Simulation summary

| compound | symmetry | case | functional | result | measured |
|---|---|---|---|---|---|
| ordered Cd0.25Zn0.75Te | #8 | - | GGA-PBEsol | lattice constant a 14.48 angstrom; unit cell dimension b 4.358 angstrom; c-axis lattice parameter 7.571 angstrom; mass per unit volume 5.778 g/cm³; average nearest-neighbor distance ⟨dNN⟩ 2.645 angstrom; β angle of the conventional unit cell 99.92 deg | - |
| ordered GeS1.5Se0.5 | #156 | - | rev-vdW-DF2 | E_form -0.25 eV per atom | - |
| Bi2S3 | R-3m | on the lattice of Bi2Se3 | GW (G0W0 from PBEsol) | calculated lowest direct band-gap energy E_dir 1.170 eV | Bi2S3 (Pnma): smallest direct gap 1.7 eV (electrodeposited film) |
| ordered NiGe0.5Si0.5 | #8 | - | LDA | lattice constant a 11.17 angstrom; unit cell dimension b 6.688 angstrom; c-axis lattice parameter 5.196 angstrom; mass per unit volume 7.464 g/cm³; average nearest-neighbor distance ⟨dNN⟩ 2.270 angstrom; β angle of the conventional unit cell 90.09 deg | - |
| HfW2Ge3Si3 | #107 | on the lattice of VW2Ge3Si3 | r²SCAN | D(E) averaged from about 0.2 eV below to about 0.2 eV above EF 0.180 states/eV per atom | - |
| CeZr | #166 | +1.5% biaxial strain in the (0001) plane, other dimensions held | SevenNet-0 (machine-learned potential) | ΔE vs. the undeformed cell 3.081 meV per atom; avg. in-plane stress (+ = tension) 1.306 GPa | - |
| MoSnS2Te2 | #187 | at 4.5 GPa | rev-vdW-DF2 | volume per atom 21.7 Å3/atom | - |
| tetragonal ZrO2 | - | -4.5% biaxial strain in the (100) plane, other dimensions held | GGA-PBE | ΔE vs. the undeformed cell 62.23 meV per atom; avg. in-plane stress (+ = tension) -21.13 GPa | - |
| CoNi3B2 | Fmm2 | +1.5% uniaxial strain along [001] | GGA-PBE | magnetic moment per atom 0.14 Bohr magnetons per atom | - |
| Pb2CoZnSe4 | P4/mmm | - | LDA | D(E) averaged from about 0.2 eV below to about 0.2 eV above EF 0.615 states/eV per atom; near-EF spin polarization -72.73 % | - |
| ordered In0.4Ga0.6As | #160 | +1% biaxial strain in the (0001) plane | GFN1-xTB (tight binding) | ΔE vs. the undeformed cell 1.527 meV per atom; avg. in-plane stress (+ = tension) 0.969 GPa | - |
| Na6GeS | #187 | at 1 GPa | GGA-PBEsol | D(E) averaged from about 0.2 eV below to about 0.2 eV above EF 0.269 states/eV per atom | - |
| ordered Mg0.625Zn0.375Se | #160 | - | GGA-PBEsol | mass per unit volume 5.048 g/cm³; average nearest-neighbor distance ⟨dNN⟩ 2.681 angstrom; lattice constant a 3.808 angstrom; c-axis lattice parameter 74.59 angstrom; Se-site bond length averaged over the 6 nearest neighbours 2.693 angstrom | - |
| InGaAl3P5 | Imm2 | - | GGA-PBEsol | E_form -0.45 eV per atom | - |
| cubic Li2S | - | +2% biaxial strain in the (001) plane | GGA-PBEsol | ε(0) 7.8 | - |
| InGaO3 | #155 | -2.25% biaxial strain in the (10-10) plane, other dimensions held | GGA-PBE | average nearest-neighbor distance ⟨dNN⟩ 2.019 angstrom; minimum distance from O to its nearest neighbors 1.961 angstrom; maximum distance from O to its first-shell neighbors 2.089 angstrom | - |
| BaMn4O9 | #59 | - | r²SCAN | magnetic moment per atom 0.86 Bohr magnetons per atom | - |
| cubic SrRuO3 | #221 | - | MACE-MPA-0 (machine-learned potential) | volume per atom 12.6 Å3/atom | SrRuO3 (Pnma): volume 12.08 Å³/atom (diffraction) |
| ordered Sn0.125Ge0.875 | #25 | - | GGA-PBEsol | volume per atom 24.3 Å3/atom | - |
| ordered WReS3.5Se0.5 | #156 | - | PBE+rVV10L | D(E) averaged from about 0.4 eV below to about 0.4 eV above EF 0.388 states/eV per atom | - |
| W2B | #140 | -3% biaxial strain in the (001) plane | GGA-PBE | lattice constant a 5.415 angstrom; c-axis lattice parameter 4.934 angstrom; mass per unit volume 17.38 g/cm³; average nearest-neighbor distance ⟨dNN⟩ 2.356 angstrom; minimum distance from B to its nearest neighbors 2.356 angstrom; maximum distance from B to its first-shell neighbors 2.467 angstrom | unstrained W2B (tetragonal, I4/mcm): density 17.09 g/cm³ (theoretical density); unstrained W2B (γ, tetragonal, I4/mcm): a = 5.564, c = 4.74 Å |
| ordered ZnSe0.5Te0.5 | #166 | - | MS2 | calculated electronic band gap 0.00 eV | ZnSe0.5Te0.5 (alloy, F-43m): band gap 2.12 eV |
| RhIrAl2 | #225 | - | GGA-PBE | volume per atom 13.6 Å3/atom | - |
| GeSb2S4 | #160 | +1% uniaxial strain along [0001] | r²SCAN+rVV10 | ΔE vs. the undeformed cell 0.189 meV per atom; uniaxial tensile stress (negative in compression) 0.261 GPa | - |
| AlRhCo2 | #47 | - | GGA-PBEsol | volume per atom 11.8 Å3/atom | - |
| Pt4Pd2GeSi2 | Immm | +1.5% uniaxial strain along [010] | GGA-PBE | D(E) averaged from about 0.2 eV below to about 0.2 eV above EF 0.305 states/eV per atom; ΔE vs. the undeformed cell 1.267 meV per atom; uniaxial tensile stress (negative in compression) 1.651 GPa | - |
| Rb2OsBr6 | #225 | - | GGA-PBEsol | volume per atom 30.6 Å3/atom | - |
| BaMoP2O8 | P-3m1 | - | r²SCAN | D(E) averaged from about 0.4 eV below to about 0.4 eV above EF 0.212 states/eV per atom; near-EF spin polarization 100 %; maximum spin magnetic moment on a single atom 1.118 Bohr magnetons | BaMoP2O8 (C2/m): ordered moment 1.42 μB (for Mo, with a calculated covalent form factor, at 1.5 K, by neutron diffraction, on a powder) |
| cubic CsGeBr3 | #221 | - | GGA-PBEsol | calculated electronic band gap 0.32 eV | - |
| ordered Sn0.25Ge0.75O2 | #12 | - | GGA-PBE | mass per unit volume 6.173 g/cm³; average nearest-neighbor distance ⟨dNN⟩ 1.924 angstrom; lattice constant a 9.095 angstrom; unit cell dimension b 5.996 angstrom; c-axis lattice parameter 4.583 angstrom; β angle of the conventional unit cell 90.76 deg | - |
| PtCdS2 | P4/mmm | - | MACE-MPA-0 (machine-learned potential) | E_form -0.16 eV per atom | - |
| BaPd2Sb2 | P4/mmm | -1% biaxial strain in the (001) plane | GGA-PBEsol | lowest zone-centre optic mode frequency (negative when imaginary) 52.17 1/cm | - |